Computed values

- hcp Li: LDA volume 19.1 Å³ per atom; vs measured: volume = 21.34 Å³/atom (78 K, diffraction)
- KFeCl3 [Pnma, no. 62]: PBEsol volume 22.3 Å³ per atom; vs measured: volume = 23.70 Å³/atom (diffraction)
- Mg2SiGeO6 [Cm, no. 8]: PBE volume 10.0 Å³ per atom
- MoPI [P63mc, no. 186]: rev-vdW-DF2 volume 20.7 Å³ per atom
- TiGe2O6 [C2]: MACE-MPA-0 (machine-learned potential) volume 16.3 Å³ per atom
- ZrHfN2 [P4/mmm, no. 123]: PET-OMAD-S (machine-learned potential) volume 11.6 Å³ per atom
- Cs2CdF4 [I4/mmm, no. 139]: PBE+D3(BJ) volume 21.4 Å³ per atom
- α-CsSnI3: PET-OMat-S (machine-learned potential) volume 50.0 Å³ per atom; vs measured: CsSnI3 (Pnma): volume = 43.59 Å³/atom (300 K, diffraction)
- HfTiO4 [P21/m, no. 11]: PBE volume 11.9 Å³ per atom
- InGa3N4 [Pm]: GFN1-xTB (tight binding) volume 13.9 Å³ per atom
- CdHg4STe4 [Cm, no. 8]: PET-MAD-S 1.6 (machine-learned potential) volume 33.4 Å³ per atom
- Al2AsSb [P3m1]: PBEsol volume 25.9 Å³ per atom